DFT results

Compound & Symmetry & System & Method & Remark & Result & observed \\
\hline
Ca$_2$IrAgC & P4/mmm, #123 & - & HSE & - & atomic volume 20.4 Å^3/atom & - \\
YGe3 & Cmcm & +1% uniaxial strain along [010] & r²SCAN+D3(BJ)-ATM & - & N(E) within ~0.2 eV of E$_F$ 0.283 states/eV per atom; energy relative to the unstrained structure 0.853 meV per atom; uniaxial tensile stress (negative in compression) 1.311 GPa & - \\
NaLi3Sr2O4 & Cm & - & GGA-PBEsol & - & heat of formation -2.08 eV atom⁻¹ & - \\
half-Heusler TiIrAs & F$\bar{4}$3m, #216 & under biaxial strain of +0.5% in the (001) plane & r²SCAN & - & atomic volume 17.2 Å^3/atom & - \\
C15 NaPt2 & Fd-3m & - & HSE & - & atomic volume 17.6 Å^3/atom & volume = 17.45 Å³/atom (diffraction) \\
BaRh$_3$B$_2$ & P6/mmm, #191 & - & r²SCAN & - & atomic volume 14.1 Å^3/atom & - \\
SrCoF$_6$ & R$\bar{3}$m, #166 & uniaxially strained by +1.5% along [1$\bar{1}$00] & HSE & doubtful: a missing or small moment may come from starting with too little spin, or none & net spin moment 0.12 μB/atom & - \\
LiScAuGa & F$\bar{4}$3m, #216 & - & r²SCAN & - & atomic volume 16.2 Å^3/atom & - \\
HfNi2Si2 & Fmmm & - & PBEsol+DMFT & - & highest long-lived on-site d-electron moment in the paramagnetic (PM) phase 0.056 Bohr magnetons; maximum instantaneous local moment of a d shell 0.963 Bohr magnetons; m*/m$_{band}$ 1.135 & - \\
YNiZnSi$_2$ & I$\bar{4}$m2, #119 & - & HSE & - & lowest zone-center optical phonon frequency (negative if imaginary) 122.0 cm^-1 & - \\
YZn$_2$Ga$_2$ & I4/mmm, #139 & - & MACE-MPA-0 (machine-learned potential) & - & bulk modulus B$_0$ 83 GPa & - \\
Ba2CaB2Te2Se4 & P-1 & - & r²SCAN & - & lowest zone-center optical phonon frequency (negative if imaginary) 27.69 cm^-1; mean high-frequency relative permittivity 5.213; static refractive index n(0) averaged over directions 2.283 & - \\
SiGeN$_2$O & P1, #1 & - & HSE & doubtful: it includes the strain energy of another functional's geometry & Ge$_2$N$_2$O–Si$_2$N$_2$O mixing energy (Cc endmembers as reference) -0.766 meV per atom & - \\
MnRh$_2$Al$_3$ & P4/mmm, #123 & under biaxial strain of +3% in the (110) plane & r²SCAN & - & lowest zone-center optical phonon frequency (negative if imaginary) 99.30 cm^-1 & - \\
Mn2Mo & I4/mmm & - & PET-OMat-S (machine-learned potential) & - & atomic volume 12.9 Å^3/atom & - \\
NaRa2O6I & Fm-3m & - & r²SCAN+D3(BJ) & - & calculated smallest valence-to-conduction band gap at the same k-point 3.092 eV & - \\